We ran r2SCAN on CrMn2 (#227) (cell parameters taken from WMn2) (remark: doubtful) and found that its magnetic moment per atom is 1.21 Bohr magnetons per atom. When W6Fe7 (R-3m) is calculated with LDA, the magnetic moment per atom is 0.28 Bohr magnetons per atom. We ran r2SCAN on Cr4Al11 (P-1) (+3.6% uniaxial strain along [100], other dimensions held) and found that its magnetic moment per atom is 0.34 Bohr magnetons per atom. When K3CrO8 (I-42m) is calculated with PBEsol, the magnetic moment per atom is 0.08 Bohr magnetons per atom. We ran r2SCAN on MnCN2 (P-6m2) (on the lattice of FeCN2) and found that its magnetic moment per atom is 0.00 Bohr magnetons per atom. We ran PBEsol on CoRuAl (#107) and found that its magnetic moment per atom is 0.67 Bohr magnetons per atom. When ordered MnSi0.5Ge0.5 (#4) is calculated with optB88-vdW, the magnetic moment per atom is 0.48 Bohr magnetons per atom. In experiments on MnSi0.5Ge0.5 (alloy, B20 cubic chiral, P213), the saturation moment per atom is 0.5 μB (high-field magnetization). We ran HISS on CuCo3Al2 (#123) and found that its magnetic moment per atom is 0.55 Bohr magnetons per atom. We ran LDA (VWN) on Ni5Al (P4/mmm) and found that its magnetic moment per atom is 0.22 Bohr magnetons per atom. When Ti2Mo5Co (#47) is calculated with HSE06, the magnetic moment per atom is 0.15 Bohr magnetons per atom. We ran PBEsol on MnRu2Zn (#225) (remark: not the ground state) and found that its magnetic moment per atom is 0.51 Bohr magnetons per atom. When Co3CuAl3 (#160) is calculated with LDA, the magnetic moment per atom is 0.33 Bohr magnetons per atom. When TiMnO3 (#161) (under an applied pressure of 2.5 GPa) is calculated with r2SCAN, the magnetic moment per atom is 0.00 Bohr magnetons per atom. When Y2MnZrS6 (#146) (spiral magnetic structure, 120° turn angle) is calculated with HSE06, the magnetic moment per atom is 0.00 Bohr magnetons per atom. We ran v2-sregTM on Nd2Ru2Al2C (#12) and found that its magnetic moment per atom is 0.91 Bohr magnetons per atom. When Mn3SnGe2 (#191) is calculated with PBEsol, the magnetic moment per atom is 0.94 Bohr magnetons per atom.